r2SCAN meta-GGA gives KNi2Po2 (space group I4/mmm) a volume per atom of 26.0 A^3/atom.
r2SCAN meta-GGA predicts that SiS2 (space group Pna21) has an ω_max(Γ) without LO-TO splitting of 571 cm⁻¹, a frequency of the most intense Raman mode in the 120–400 cm⁻¹ range of 314 cm⁻¹, an absolute Raman efficiency of the dominant line in the 120–400 cm⁻¹ window of 881.7 10⁻⁹ per cm and steradian, a Raman efficiency summed over all non-longitudinal modes between 120 and 400 cm⁻¹ of 1251.6 10⁻⁹ per cm and steradian and an area of the dominant Raman band in the 120–400 cm⁻¹ window normalised to the whole-spectrum area of 52 %. In the lab, SiS2 (bulk chain structure of edge-sharing tetrahedra, Ibam) shows a highest zone-centre phonon of 630 cm⁻¹ (Raman).
DFT-LDA predicts that ordered K0.5Na0.5NO2 (space group C2/m) (compare: mixture) has a DFT-LDA atomic volume of 14.31 A^3/atom and a LDA-calculated formation enthalpy ΔHf at 0 K of -1.172 eV per atom.
linear response in PBEsol predicts that CoCu2Be2 (space group I4/mmm) has an electron-phonon mass enhancement parameter λ of 0.17.
r2SCAN meta-GGA gives NaLaW2O6 (space group Fm-3m) an rms electron velocity at the Fermi level of 5.99 10⁵ m/s.
HSE06+D3 gives KZnSb (space group Pnma) a net magnetization of 0.00 μB/atom.
r2SCAN meta-GGA gives BiNi3S2 (space group I4/mmm) a spin polarization of the current (negative for minority spin) of 26 %, a minimum plasma energy ħω_p over all directions of 3.04 eV, a maximum plasma frequency over all directions of 4.67 eV, a ρλ product of 14.0 10⁻¹⁶ Ω m², a resistivity–mean free path product along the most favorable axis of 11.8 10⁻¹⁶ Ω m² and a ρλ along the worst axis of 22.3 10⁻¹⁶ Ω m².
r2SCAN+rVV10 gives Ba4(O2)Br6 (space group P63mc) a volume per atom of 31.3 A^3/atom.
DFT (PBEsol) predicts that CaYSi2 (space group Amm2) has a room-temperature resistivity of 32.4 uOhm cm.
PBEsol, harmonic gives SrZn2Ge2 (space group I4/mmm) a lowest Γ-point optical phonon frequency (PBEsol, negative if imaginary) of -40 cm⁻¹, a highest zone-centre vibrational frequency in PBEsol neglecting LO–TO splitting of 236 cm⁻¹, a PBEsol-calculated frequency of the lowest-lying cell-doubling phonon (negative for an unstable mode) of 19 cm⁻¹, a PBEsol frequency of the most unstable phonon mode (negative, or 0 if no mode is unstable) of -40 cm⁻¹ and an upper edge of the PBEsol phonon spectrum of 236 cm⁻¹.
r2SCAN+rVV10 predicts that NaBe2(BO3)F2 (space group Ccc2) has a calculated Eg (direct) of 6.06 eV.
r2SCAN's bands fitted to HSE06's (with spin-orbit coupling) predicts that Sc4C3 (space group I-43d) (temperature: 600, bands: hse06, carriers: electrons, doping: 19) has an E_CBM − E_VBM of the bands used (HSE06+SOC) of 1.04 eV.
HSE06 hybrid DFT gives rock-salt ScN (space group Fm-3m) an E_f of -2.07 eV per atom. In experiments on ScN (Fm-3m), the formation enthalpy is -284.5 kJ/mol (single crystal, 298 K).
HSE06 hybrid DFT gives TlF (space group P4/nmm) a calculated Eg (direct) of 3.85 eV.
r2SCAN meta-GGA predicts that monoclinic zinc tungstate has an optical permittivity ε_opt of 4.91, a lowest zone-center optical phonon frequency of 87 cm⁻¹, a highest zone-centre vibrational frequency including the LO shift of 901 cm⁻¹, an average frequency of the IR-active modes of 212 cm⁻¹ and a lattice contribution to the static permittivity of 12.9.
r2SCAN meta-GGA gives Na2Pd3In (space group R-3m) a compression modulus of 78 GPa.
Boltzmann equation in PET-MAD, on a structure that the potential relaxed and DFT didn't gives La2O2Se (space group P-3m1) (temperature: 300) a MLIP-BTE fraction of phonon thermal conductivity arising from intermode tunneling at 300 K of 1 %, a four-phonon scattering rate normalized to the total rate for heat-carrying phonons at 300 K (BTE with MLP force constants) of 6 % and a MLIP-BTE mean free path Λ50 at 50% thermal conductivity accumulation at 300 K of 34.7 nm.
r2SCAN meta-GGA gives SrTeS3 (space group P212121) a ρ of 3.68 g/cm^3, a formation energy with respect to competing phases of 28 meV/atom and a cohesive energy of 3.56 eV per atom.
DFT (PBEsol) gives LaAgSi (space group P-6m2) a coherence length ξ of the defect-free superconductor of 367 nm, a λ⟨ω²⟩ of 122 meV², a superconducting gap variation over the Fermi surface of 93 %, a defect-free London length λL of 82 nm and a logarithmic average phonon frequency ω_log of 12.0 meV.
HSE06+D3 gives InPS4 (space group I-4) a volume per atom of 23.1 A^3/atom. Experimentally, InPS4 (I-4) has a volume of 23.87 Å³/atom (diffraction).
r2SCAN meta-GGA gives scandium(III) selenide (space group C2/m) a calculated Eg (direct) of 1.64 eV. Experimentally, Sc2Se3 (Fddd) has a band gap of 2.13 eV.
r2SCAN meta-GGA predicts that C15b-type YbCu4In has a Ziman resistivity ρe-ph at T = 77 K (r²SCAN) of 2.18 uOhm cm, a temperature coefficient of resistivity (TCR) due to electron-phonon scattering at 300 K, calculated with r2SCAN of 0.352 % per K, a maximum-to-minimum directional resistivity ratio from the r²SCAN functional of 1 and a minimum over directions of the r2SCAN phonon-limited resistivity ρ at 300 K of 12.08 uOhm cm.
r2SCAN meta-GGA predicts that AcHfO3 (space group Pm-3m) has a net magnetization of 0.00 μB/atom.
r2SCAN meta-GGA gives Heusler Pd2ZrIn a net magnetization of 0.00 μB/atom.
r2SCAN meta-GGA predicts that Sc2HfN (space group P63/mmc) has a r2SCAN square-wire resistivity ρ (w = 8 nm, T = 300 K) of 145.9 uOhm cm.
r2SCAN meta-GGA gives SrPb2AuO6 (space group Cmmm) a volume per atom of 15.3 A^3/atom.
HSE06 hybrid DFT gives CsTa(BO3)2 (space group R-3m) a calculated Eg (direct) of 4.56 eV and a bandgap calculated with spin–orbit coupling (SOC) of 4.52 eV.
r2SCAN meta-GGA predicts that Lu2In4O9 (space group P-3c1) has a volume per atom of 13.0 A^3/atom.
r2SCAN's bands fitted to HSE06's (with spin-orbit coupling) gives TlScTe2 (space group R-3m) (temperature: 600, bands: hse06, doping: 20) an Eg used (HSE06+SOC, < 0 for band overlap) of 0.36 eV.
DFT (PBEsol) gives Dy2NiAs2 (space group R-3m) an average linear CTE at 300 K from full quasi-harmonic PBEsol calculations of 10.1 ppm/K, a PBEsol percentage of the other modes' thermal expansion cancelled at 300 K by phonons that stiffen on expansion of 6 % and a PBEsol magnitude of the mean linear thermal expansivity at T = 300 K of 9.6 ppm/K.
PBEsol, harmonic gives NaTlI2 (space group I4/mcm) (element: Tl) a lowest Γ-point optical phonon frequency (PBEsol, negative if imaginary) of 25 cm⁻¹, a highest zone-centre vibrational frequency in PBEsol neglecting LO–TO splitting of 156 cm⁻¹, a PBEsol-calculated frequency of the lowest-lying cell-doubling phonon (negative for an unstable mode) of 6 cm⁻¹, a PBEsol frequency of the most unstable phonon mode (negative, or 0 if no mode is unstable) of 0 cm⁻¹, an upper edge of the PBEsol phonon spectrum of 171 cm⁻¹ and a mean vibrational frequency calculated with the PBEsol functional of 67 cm⁻¹.
r2SCAN+rVV10 with independent particles and HSE06's gap, where absorption reaches 1 per μm gives Cs2As3 (space group Fmmm) (remark: by direct transitions alone, 0.41 eV above the indirect gap) a photon energy at which the absorption coefficient reaches 1 μm⁻¹ of 1.32 eV.